Comparing methods with experiment: lattice constant c

Pt5GaP (P4/mmm): experiment: 6.856 Å (tetragonal 1-5-1 layered structure, 300 K, synchrotron powder XRD); 6.651 Å (tetragonal) | calculated: GGA-PBEsol 6.848 Å; r²SCAN 6.888 Å; GGA-PBE 6.941 Å
YTlSe2 (R-3m): experiment: 23.26 Å (α-NaFeO2 type) | calculated: GGA-PBEsol 22.83 Å; r²SCAN 23.23 Å
TlScS2 (P63/mmc): experiment: 14.942 Å (powder) | calculated: r²SCAN 14.96 Å; GGA-PBE 15 Å; GGA-PBEsol 14.73 Å
BaAgAs (P63/mmc): experiment: 8.915 Å (powder XRD); 8.896 Å (X-ray diffraction) | calculated: GGA-PBEsol 8.876 Å; LDA 8.781 Å; GGA-PBE 9.084 Å; r²SCAN 9.003 Å